Formula & Symmetry & System & Functional & Volume [Å³/atom] & experiment \\
\hline
Zn3MoN4 & Pmn21 & - & r2SCAN & 12 & volume 12.33 Å³/atom (295 K, diffraction) \\
MgZnO2 & Pna21 & - & r²SCAN+rVV10 & 12 & - \\
Bi4AgTe6I & P3m1 & treated as non-magnetic & r²SCAN+D4 & 35 & - \\
Li2TlBi & Fm-3m & - & r²SCAN+rVV10 & 22 & - \\
Li2MnI6 & R-3 & - & r²SCAN+rVV10 & 32 & - \\
BeZn3Se4 & I-42m & - & LDA & 20 & - \\
PtHf3N & Cmcm & - & r2SCAN & 16 & - \\
HfOs & Pm-3m & - & r2SCAN & 17 & volume 16.99 Å³/atom (diffraction) \\
Cu4ZrTe4 & P-43m & - & r2SCAN & 25 & - \\
Rb2MoS4 & Pnma & - & r2SCAN & 31 & volume 30.18 Å³/atom (293 K, diffraction) \\
HgBeS2 & I-42d & - & HSE06+D3 & 18 & - \\
Pd7Mn3 & C2/m & - & r2SCAN & 15 & - \\
Ru5Zr2SiB2 & P4/mbm & - & r2SCAN & 13 & - \\
VZrO4 & I41/a & - & r²SCAN+U & 11 & - \\
MoAl2O6 & P42/mnm & - & r²SCANh & 10 & - \\
InFe7N2 & Fm-3m & - & r2SCAN & 11 & - \\
CrSc3O6 & R-3 & - & r2SCAN & 11 & - \\
V4Mn3GdO12 & Im-3 & - & r²SCAN+rVV10 & 10 & - \\
KAu2Cd4 & P42/mnm & - & r2SCAN & 24 & - \\
Sc2Cu3 & Cmcm & - & r2SCAN & 16 & - \\
Tc2P3 & C2/m & - & r2SCAN & 14 & - \\
Al31AgSb8As24 & R3m & - & r²SCAN+rVV10 & 24 & - \\
Ni2Ca3Ge7 & Cmmm & - & r2SCAN & 19 & - \\
InS & R-3m & - & r²SCAN+rVV10 & 26 & InS (Pnnm): volume 23.29 Å³/atom (diffraction) \\